As2Se3 (space group C2/m), +1% uniaxial strain along [010] by rev-vdW-DF2 → volume per atom 24 Å³ per atom [experimental value: unstrained As2Se3 (C2/m): volume = 23.13 Å³/atom (diffraction)]
Nb5V2 (space group I4/mmm) by PET-OMat-S (machine-learned potential) → volume per atom 17 Å³ per atom
Sc3Ta2N5O2 (space group I4/mmm) by PBEsol → volume per atom 12 Å³ per atom
MoIr (space group Pmma) by r2SCAN → volume per atom 15 Å³ per atom
Ga5NPAs3 (space group Cm), at 6 GPa by PET-OMat-S+D3(BJ) (machine-learned potential) → volume per atom 18 Å³ per atom
CdZn6Se7 (space group R3m), +1.5% biaxial strain in the (0001) plane by r2SCAN → volume per atom 24 Å³ per atom
Ge5SnS5Se (space group P3m1), at 3 GPa by LDA → volume per atom 19 Å³ per atom
AuAg8 (space group I4/mmm), +0.5% biaxial strain in the (001) plane by EAM (force field) → volume per atom 17 Å³ per atom
Ca3Cd2As4 (space group C2/m) by PET-OMat-S (machine-learned potential) → volume per atom 25 Å³ per atom
A15 V3Si (space group Pm-3n) by PBEsol → volume per atom 13 Å³ per atom [experimental value: volume = 13.24 Å³/atom (diffraction)]
Pb4HgS3Se2 (space group I4mm) by r2SCAN → volume per atom 27 Å³ per atom
Eu2O2Se (space group P-3m1), +4.5% uniaxial strain along [11-20] by PET-OMat-S (machine-learned potential) → volume per atom 20 Å³ per atom
CH7N7O4 (space group Pc) by HSE06+D3 → volume per atom 9 Å³ per atom [experimental value: volume = 9.59 Å³/atom (293 K, diffraction)]
TiZn2Al5 (space group C2/m), +2% biaxial strain in the (010) plane by MACE-MPA-0 (machine-learned potential) (remark: doubtful) → volume per atom 16 Å³ per atom
Ru3Pt2Ag (space group Cm), -1% biaxial strain in the (001) plane by r2SCAN → volume per atom 15 Å³ per atom
NbTe (space group P6_3/mmc) by r2SCAN → volume per atom 24 Å³ per atom